Computed values

## NiAs-type NiS
DFT-PBEsol results
atomic volume: 12.7 Å^3/atom
expt.: volume 13.71 Å³/atom (300 K, diffraction)

## monoclinic As₂Sb₂S₃Te₃ (Cm)
DFT (LDA) results
atomic volume: 25.2 Å^3/atom